crystal, space group, case, lab value, theory, computed Eg (direct) [eV]
lead hafnate, R3m, at 15 GPa, "PbHfO3 (perovskite, Pbam) at ambient pressure: band gap 3.4 eV (optical measurement)", HSE06 hybrid DFT, 3.951
ordered Ge0.125Si0.875, R3m, -, -, HSE06 hybrid DFT, 2.061
RbKScF5, Pmmm, on the lattice of RbKAlF5, -, HISS+SOC, 10.26
HfSeH2, R-3m, "-3% biaxial strain in the (0001) plane, other dimensions held", -, DD-r2SCANH, 1.663